First-principles data

Calculations on H3PO4 (P21/c, #14) with vdW-DF2 yield a volume of 10.5 Å³/atom. In experiments on it, the volume is 8.67 Å³/atom (295 K, diffraction). With PBE+D3, we obtain for α-ZrSi a volume of 17.2 Å³/atom. Experiment gives it a volume of 17.41 Å³/atom (diffraction). Calculations on Li2In2GeS6 (Cc, #9) (on the r2SCAN structure) with r2SCAN0 yield a calculated least direct gap of 4.05 eV. As measured, it has a band gap of 3.45 eV (powder). Calculations on LiSrBO3 (P21/c) (on the r2SCAN structure) with PBE0 yield a calculated least direct gap of 7.23 eV. Calculations on UN (Fm-3m) with optB88-vdW yield a lattice constant a of 4.879 Å. Measurements on it find a = 4.892 Å (NaCl type, X-ray diffraction). With r2SCAN+rVV10, we obtain for Mn3O4 (I41/amd, #141) a lattice constant a of 5.732 Å and a lattice constant c of 9.371 Å. Measurements on it find a = 5.762, c = 9.439 Å (tetragonal). With r²SCAN, we obtain for tetragonal zircon BiVO4 (I41/amd) a bulk modulus of 124 GPa. Experimentally, BiVO4 (C2/c) has a bulk modulus of 150 GPa. With HSE06, we obtain for Cs2Hg3S4 (Ibam, #72) a calculated band gap of 2.83 eV. Experimentally, Cs2Hg3S4 (Ibam) has a band gap of 2.81 eV (direct).